- tetragonal BiOBr (space group P4/nmm), neutral Br vacancy, 24-atom cell: r2SCAN+D3(BJ) mean outward displacement of first-shell atoms from the defect site -0.009 Å, maximum atomic displacement in the host lattice 0.052 Å
- AgCd (11-20) surface (space group P-6m2), d_slab = 9.0 Å: GGA-PBEsol (remark: doubtful) near-Fermi-level density of states (DOS, window half-width ≈ 0.2 eV) 0.336 states/eV per atom
- lanthanum niobate (001) surface (space group I4_1/a), d_slab = 5.7 Å: PBE0@PBE computed minimum direct band gap 6.977 eV [lab value: bulk LaNbO4 (monoclinic fergusonite, C2/c): band gap 4.35 eV (powder, UV-vis diffuse reflectance)]
- AuCuSnBi (11-20) surface (space group P3m1), d_slab = 8.9 Å: r²SCAN (remark: doubtful: it includes the strain energy of another functional's geometry) surface formation energy 0.63 J/m²
- Fe3CoB2 (space group Fmm2): DFT-LDA magnetic moment per atom 0.86 μB per atom
- GaAsP2Se6 (space group R3): rVV10 average volume per atom 26.2 Å^3/atom
- cubic gallium nitride, Si-on-Ga substitution (Si_Ga), 1/16 substitution: SevenNet-0 (machine-learned potential) energy of substitution -0.99 eV
- ordered CoSi0.25Ge0.75 (space group Im-3m): PET-OMat-S (machine-learned potential) average volume per atom 12.1 Å^3/atom